CrLi₈ in I4/mmm, with the lattice vectors of CrAu₈ by HSE06 -> calculated band-gap energy 0.00 eV
CdHg₂S₄Zn in I4̄2m by r2SCAN -> mean atomic volume 24.1 Å3/atom
Cu3In4 in Cmmm by PBEsol -> calculated band-gap energy 0.00 eV
SnSe (stannous selenide) in Fmm2, at p = 4 GPa by rVV10 -> mean atomic volume 27.1 Å3/atom; vs experimental value: SnSe (Fm-3m) at ambient pressure: volume = 27.27 Å³/atom (diffraction)
Al₂NP in P3m1, +1% isotropic strain within the (0001) plane by BLYP -> energy relative to the unstrained structure 1.988 meV atom⁻¹, direction-averaged in-plane stress σ_ip (positive for tension) 1.960 GPa
Al₂HfMgO₆ in R3, with the lattice vectors of MgSc₂HfO₆ by DD-RSH-CAM -> calculated band-gap energy 7.25 eV
MgS₄Zn₃ in P4̄m2 by GW (G₀W₀@r2SCAN) -> calculated smallest direct gap 3.933 eV; vs experimental value: Zn0.75Mg0.25S (alloy, P63mc): band gap = 3.95 eV (film, 300 K, optical transmission)
MgIn₂S₄ (magnesium thioindate) in P4̄2m by TM -> mean atomic volume 24.5 Å3/atom; vs experimental value: MgIn2S4 (Fd-3m): volume = 21.80 Å³/atom (diffraction)